Computed values

When Cs2NiFe(CN)6 in Fm-3m, no. 225 is calculated with r2SCAN, the local magnetic moment on Ni is 1.69 μB and the local magnetic moment on N is 0.03 μB. We ran r2SCAN on CeHS in P6_3/mmc, no. 194 and found that its local magnetic moment on Ce is 0.91 μB. When YNbFe10 in Pmmm is calculated with r2SCAN, the local magnetic moment on Y is -0.33 μB and the local magnetic moment on Nb is -1.00 μB. We ran r2SCAN on Sc5AuSb2 in Pbam, no. 55 and found that its local magnetic moment on Sb is -0.03 μB. When Ag3FeBr2F6 in C2 is calculated with r2SCAN+U, the local magnetic moment on Fe is 3.99 μB and the local magnetic moment on Br is -0.25 μB. When Cr6MnFe in P4/mmm is calculated with r2SCAN, the local magnetic moment on Mn is -3.38 μB and the local magnetic moment on Fe is -0.51 μB. We ran r2SCAN on Ba6ZnIn2 in P4_2/mnm, no. 136 and found that its local magnetic moment on Zn is -0.18 μB and its local magnetic moment on In is -0.08 μB. We ran r2SCAN on Hf4CoZn3 in P4/mmm, no. 123 and found that its local magnetic moment on Co is 1.58 μB. We ran r2SCAN on MnPd12Au5 in C2/m, no. 12 and found that its local magnetic moment on Mn is 4.25 μB. When CoRh6Pt2 in C2/m, no. 12 is calculated with r2SCAN, the local magnetic moment on Co is 2.31 μB and the local magnetic moment on Pt is 0.15 μB. When Ti4Fe3Ir in P4/mmm, no. 123 is calculated with r2SCAN, the local magnetic moment on Ir is 0.07 μB. We ran r2SCAN on ScCo2Ni4 in I4/mmm, no. 139 and found that its local magnetic moment on Sc is -0.16 μB, its local magnetic moment on Co is 1.98 μB and its local magnetic moment on Ni is 0.54 μB. When Fe4CoNi in C2/m, no. 12 is calculated with r2SCAN, the local magnetic moment on Co is 1.96 μB and the local magnetic moment on Ni is 0.96 μB. When Hf4CuGe in I422, no. 97 is calculated with r2SCAN, the local magnetic moment on Hf is 0.06 μB and the local magnetic moment on Cu is 0.04 μB. We ran r2SCAN on HfCo5 in Cmmm, no. 65 and found that its local magnetic moment on Hf is -0.28 μB. We ran r2SCAN+U on Sr2LaUO6 in P21/c and found that its local magnetic moment on U is 0.90 μB. We ran r2SCAN+rVV10 on Cs2CrSe2S in C2/c, no. 15 and found that its local magnetic moment on Cr is 2.07 μB, its local magnetic moment on Se is -0.10 μB and its local magnetic moment on S is -0.07 μB. We ran r2SCAN+U on Sr2FeO4 in I4/mmm and found that its local magnetic moment on Fe is 3.48 μB. Experiment gives Sr2FeO4 (I4/mmm) an ordered moment of 2.65 μB (for Fe, 1.8 K, neutron powder diffraction). We ran r2SCAN+U on Ti2VO4 in Fdd2, no. 43 and found that its local magnetic moment on Ti is -0.59 μB and its local magnetic moment on V is 2.00 μB. When Na3Mn3CrSe8 in R-3m is calculated with r2SCAN, the local magnetic moment on Mn is 3.80 μB and the local magnetic moment on Cr is 2.90 μB. When LaCo5 in Cmmm, no. 65 is calculated with r2SCAN, the local magnetic moment on La is -0.25 μB. When Ag2MnGaS4 in I-4, no. 82 is calculated with r2SCAN, the local magnetic moment on Mn is 3.88 μB and the local magnetic moment on S is -0.05 μB. We ran r2SCAN on CsGd(SO4)2 in R32, no. 155 and found that its local magnetic moment on Gd is 6.87 μB. When UMn2 in Fd-3m, no. 227 is calculated with r2SCAN, the local magnetic moment on U is -2.50 μB and the local magnetic moment on Mn is 3.01 μB. We ran r2SCAN+rVV10 on In3NpBr7 in Cm, no. 8 and found that its local magnetic moment on Np is 3.06 μB. We ran r2SCAN on Fe2Zn in Cmcm, no. 63 and found that its local magnetic moment on Zn is -0.08 μB. We ran r2SCAN+rVV10 on PbUBr6 in C2/c, no. 15 and found that its local magnetic moment on U is 1.93 μB. We ran r2SCAN on Co4Ni4Pt5 in I4/m, no. 87 and found that its local magnetic moment on Co is 2.16 μB and its local magnetic moment on Ni is 0.86 μB. When Rb2PaU2S6 in C2/m, no. 12 is calculated with r2SCAN+rVV10, the local magnetic moment on Pa is 1.01 μB and the local magnetic moment on U is 2.48 μB. We ran r2SCAN on Y2CoRu3 in R-3m and found that its local magnetic moment on Y is -0.06 μB, its local magnetic moment on Co is 1.60 μB and its local magnetic moment on Ru is -0.13 μB. When CsNiCr2O8 in P-1, no. 2 is calculated with r2SCAN+U, the local magnetic moment on Ni is 1.05 μB and the local magnetic moment on Cr is 0.06 μB. When K3PaU3S8 in R-3m, no. 166 is calculated with r2SCAN+rVV10, the local magnetic moment on Pa is 0.99 μB and the local magnetic moment on U is 2.51 μB.